{"compound": "tetragonal ScInN₂", "space_group": "P4/mmm", "system": "uniaxial strain ∥ [110]: +2.4%", "method": "LDA", "mean atomic volume [Å³ per atom]": 12}
{"compound": "trigonal lanthanum lutetium oxide", "space_group": "P3m1", "system": "(0001) in-plane biaxial strain of +1%", "method": "MACE-MPA-0+D3(BJ) (machine-learned potential)", "mean atomic volume [Å³ per atom]": 14}
{"compound": "rock salt sodium bromide", "space_group": "Fm-3m", "experimental value": "volume 26.65 Å³/atom (305 K, diffraction)", "method": "LDA", "mean atomic volume [Å³ per atom]": 24}
{"compound": "orthorhombic TiTa", "space_group": "Cmmm", "system": "(001) in-plane biaxial strain of +2%", "method": "rSCAN", "mean atomic volume [Å³ per atom]": 18}
{"compound": "monoclinic LuScTa₂O₈", "space_group": "P2", "method": "PBEsol", "mean atomic volume [Å³ per atom]": 12}
{"compound": "tetragonal Nb₂Mo₂GeSi₇", "space_group": "P4mm", "method": "r2SCAN", "mean atomic volume [Å³ per atom]": 14}
{"compound": "orthorhombic NbRhCoAg", "space_group": "Pmmm", "system": "(001) in-plane biaxial strain of +2%", "method": "r2SCAN", "mean atomic volume [Å³ per atom]": 15}
{"compound": "monoclinic Hg₂CoNb₂O₈", "space_group": "C2/c", "method": "PBE+U", "mean atomic volume [Å³ per atom]": 13}